Calculated properties

DFT (PBEsol) gives Ge1 O8 Zr3 (I-42m, tetragonal) ((001) in-plane biaxial strain of +2.4%) a lattice constant a of 5.123 Å, a lattice constant c of 10.27 Å, a density of 5.844 g/cm³, a mean distance to the nearest neighbour of 1.968 Å, a shortest distance from O to its first shell of neighbours of 1.800 Å and a longest distance from O to its first shell of neighbours of 2.161 Å. In experiments on unstrained Ge1 O8 Zr3 (I-42m), a = 5.005, c = 10.452 Å (diffraction).
r2SCAN meta-GGA predicts that S2 Se1 Zn3 (Cm, monoclinic) has a mean distance from the Zn site to its 4 nearest neighbours of 2.375 Å.
DFT (PBE) predicts that Ge1 O6 Pb1 Si1 (P2, monoclinic) has a volume of 18.1 Å³ per atom.
CHGNet 0.3.0 (machine-learned potential) predicts that AuCu3Sn4 (C2/m) (-0.8% biaxial strain in the (001) plane) has a volume of 20.4 Å³ per atom.